DFT results

According to PET-OMat-S (machine-learned potential), trigonal Ba2MgS3 in No. 164 (cell parameters taken from Sr2MgS3) has a lowest zone-centre optic mode frequency (negative when imaginary) of 81.19 1/cm.
According to r2SCAN+SOC, CsCl-type ScZn has an enthalpy of formation of -0.43 eV per atom. Measurements on ScZn (Pm-3m) find a formation enthalpy of -83 kJ/mol (298 K, high-temperature direct synthesis calorimetry).
At the r2SCAN+D3(BJ) level, tetragonal Nb2S in No. 129 shows a theoretical band-gap energy of 0.00 eV.
At the GGA-PBEsol level, monoclinic Y2InCu3O6 in No. 12 shows a V/N of 14.6 Å³ per atom.
At the GGA-PBEsol level, cubic Ti8CO in No. 225 shows a K0 of 160 GPa.
According to r²SCAN, Ti2CoGa3 in P4/mmm has a lattice parameter a of 2.842 Å, a length of lattice vector c of 10.55 Å, a mass density of 7.087 g cm⁻³, an average distance from each atom to its closest neighbor of 2.619 Å and an average nearest-neighbor distance around Ga (CN = 4) of 2.578 Å.
According to r2SCAN+rVV10, KAuO in I4/mmm has a mh* (harmonic average over directions) of 3.432 m_0.
At the RPA@r2SCAN level, cubic Hf3ZrCN3 in No. 221 shows an enthalpy of formation of -1.65 eV per atom.
At the optB86b-vdW level, AlB2PAs2 in Imm2 (+2% uniaxial strain along [010], other dimensions held) shows a theoretical band-gap energy of 0.65 eV.
According to HSE12s, trigonal BaSn2 in No. 164 has a theoretical band-gap energy of 0.00 eV.
According to BLYP, scheelite-type HfSiO4 has a theoretical band-gap energy of 4.67 eV. When HfSiO4 (amorphous) is measured, the band gap is 6.0 eV.
According to GGA-PBEsol, tetragonal BaCaLa2Ir in No. 123 (remark: without LO-TO splitting) has a top zone-centre optical mode of 196 1/cm.
At the rVV10 level, Pt2ZrTiS4Se4 in C2/m (on the lattice of Hf2ZrTiS4Se4) (remark: doubtful: the gap is so narrow that the bands may be crossed or inverted) shows a theoretical band-gap energy of 0.02 eV.
At the r²SCAN level, orthorhombic ordered Hf0.75Zr0.25N in No. 47 shows a V/N of 11.7 Å³ per atom.
At the SevenNet-l3i5 (machine-learned potential) level, Ta2GaC MAX phase in No. 194 ((0001) plane strained biaxially by +1.2%) shows a lowest zone-centre optic mode frequency (negative when imaginary) of 50.65 1/cm.
At the LDA level, tetragonal BaSrCuO2Se in No. 139 (remark: doubtful: it includes the strain energy of another functional's geometry) shows an enthalpy of formation of -2.16 eV per atom.
According to GGA-PBEsol, trigonal Pt7Ni2 in No. 162 (at 7.5 GPa) (remark: without LO-TO splitting) has a top zone-centre optical mode of 230 1/cm.
At the PET-OMat-S (machine-learned potential) level, tetragonal ScNb2Zn in No. 123 shows an enthalpy of formation of 0.00 eV per atom.
At the BEEF-vdW level, tetragonal LaMo2Si2C in No. 123 shows an average DOS within approximately ±0.2 eV of the Fermi level of 0.506 states/eV per atom.
According to GW (G0W0@HSE06), hexagonal RbBaAs in No. 194 has a theoretical minimum direct band gap of 1.612 eV.
According to r²SCAN, tetragonal Ti4RhAg in No. 123 has a bulk resistivity at room temperature of 24.7 μΩ cm.
At the OFR2 level, tetragonal Mg5CdPt4Au2 in No. 139 (at 10 GPa) shows an average DOS within approximately ±0.4 eV of the Fermi level of 0.230 states/eV per atom.
According to PBEsol on HSE06 bands with spin–orbit coupling, rhombohedral ordered In0.5Al0.5N in No. 160 ((10-10) plane strained biaxially by +3%) has an electron mobility averaged over all directions at room temperature of 1364 cm² V⁻¹ s⁻¹, a 300 K electron mobility averaged within the strain plane of 1441 cm² V⁻¹ s⁻¹, an electron mobility μ⊥ (perpendicular to the strained plane, T = 300 K) of 1209 cm² V⁻¹ s⁻¹, a hole mobility μh at room temperature (averaged over directions) of 73.06 cm² V⁻¹ s⁻¹, a hole mobility at room temperature averaged over directions in the strained plane of 26.42 cm² V⁻¹ s⁻¹ and a hole mobility μh normal to the plane of strain at room temperature of 166.3 cm² V⁻¹ s⁻¹.
According to LDA, orthorhombic SrAuZn2Sn in No. 44 has a theoretical band-gap energy of 0.00 eV.